CuNi$_{4}$Pd$_{4}$ in No. 107; r2SCAN+DMFT at 600 K with a fixed double counting, paramagnetic; paramagnet's gap by DMFT 0.0 eV; largest instantaneous local moment along one axis by DMFT 1.05 μB; paramagnet's largest lasting local moment along one axis by DMFT 0.70 μB
Mo2TcB2 in Cmmm; r2SCAN meta-GGA; shear modulus 194 GPa; Young's modulus 484 GPa
CoTcTh in No. 74, temperature: 1200; PET-OMat, by classical dynamics at 300 K; linear thermal expansion at 300 K in dynamics under a universal potential 10.5 10⁻⁶/K
(011)-oriented S$_{4}$Se$_{6}$W$_{3}$ surface in No. 5; r2SCAN+rVV10 (remark: may be polar); surface energy 0.60 J/m²
Mn3MoC in P-4m2, No. 115; r2SCAN meta-GGA; energy of formation 0.16 eV per atom
BaCuFeO$_{5}$Tm in No. 99; r2SCAN+U (remark: 4f moments left out); largest atomic moment 3.72 μB; magnetisation 0.00 T; lead of parallel spins over the best other order -122 meV per magnetic atom
AlCNa$_{3}$O$_{7}$Si in No. 11; HSE06 hybrid DFT; volume 11.1 Å³ per atom
Fe2Ti2O7 in C2/m; r2SCAN+U; volume 10.5 Å³ per atom
TiVO4 in C2221; r2SCAN+U (remark: not an altermagnet); spin polarisation of a current along its best direction 0.00 %; largest altermagnetic splitting 0.00 eV; mean altermagnetic splitting 0.000 eV
Cs4NaPbNS3 in P-1; r2SCAN meta-GGA (remark: the magnetic order is undecided); net moment 0.05 μB per atom
K$_{2}$Si$_{2}$O$_{5}$·10H$_{2}$O in No. 5; the RPA on the volume (on r2SCAN's orbitals); volume by the RPA 8.62 Å³ per atom
SrErCuFeO5 in P4mm, (101) surface; r2SCAN+U (remark: may be polar); surface energy 1.12 J/m²
RbNdNb2O6 in Pmma, no spin; r2SCAN meta-GGA; energy of formation -2.90 eV per atom
Cs$_{2}$F$_{6}$Xe in No. 64; GW (G0W0@r2SCAN); theoretical band gap 5.26 eV
HfMn$_{2}$Ti$_{4}$ in No. 166; r2SCAN meta-GGA; bulk modulus 101 GPa
beta-O$_{2}$Te in No. 61, NM calculation; r2SCAN+rVV10; theoretical least direct gap 2.56 eV [observed: O2Te (Pbca): optical gap 3.7 eV (optical absorption)]
InMoN$_{2}$ in No. 164; r2SCAN+rVV10; volume 12.9 Å³ per atom
Ca3IrO5 in Pmma; r2SCAN meta-GGA; volume 14.2 Å³ per atom
Ba$_{2}$MoNbO$_{6}$ in No. 225; the RPA on the spins' coupling (on r2SCAN+U's orbitals); lead of parallel spins by the RPA -109 meV per magnetic atom
BPS$_{4}$ in No. 82; r2SCAN meta-GGA; net moment 0.00 μB per atom
(105)-oriented Al$_{2}$GaNi$_{4}$ surface in No. 139, NM calculation; r2SCAN meta-GGA; surface energy 1.87 J/m²
AlMgNO in No. 29; derived from the RPA on the volume (on r2SCAN's orbitals); density by the RPA 3.01 g/cm³
rock salt SbSn in No. 225; r2SCAN+rVV10; theoretical band gap 0.00 eV [observed: SbSn (alloy, R-3m): band gap 0 eV (metallic, no gap)]
BiRhO3 in Cmcm; SCAN; energy of formation -1.08 eV per atom
As$_{4}$Ba$_{4}$Ti in No. 218, gap: HSE06, wavelength: 589, thickness: 500; r2SCAN with independent particles and HSE06's gap, where absorption reaches 1 per μm; photon energy at which absorption reaches 1 per μm 1.66 eV
N$_{5}$Nb$_{2}$ScZn in No. 166; r2SCAN meta-GGA; energy of formation -1.06 eV per atom
ClSV in No. 109; PBEsol with ACBN0's U's; mean U of the most electronegative anion's p shell by ACBN0 4.1 eV
Cu2Se3 in Pmn21; r2SCAN+rVV10; energy of formation -0.14 eV per atom
KNa2Sb in Pmmn; HSEsol; theoretical least direct gap 0.86 eV; theoretical band gap with spin-orbit coupling 0.74 eV; density 2.57 g/cm³; energy above competing phases 29 meV/atom [observed: KNa2Sb (Fm-3m): band gap 1.0 eV; KNa2Sb (cubic, Fm-3m): band gap 1.0 eV (p-type photocathode)]
AlB$_{2}$MnSc$_{2}$ in No. 8; r2SCAN meta-GGA; net moment 0.00 μB per atom
Ba$_{2}$O$_{7}$Ru$_{2}$ in No. 227; r2SCAN meta-GGA; largest atomic moment 1.42 μB; magnetisation 0.02 T; size of the spin polarisation at Fermi level 35 %; lead of parallel spins over the best other order -56.2 meV per magnetic atom
BiGeO$_{5}$Sn in No. 1; r2SCAN+rVV10; volume 12.4 Å³ per atom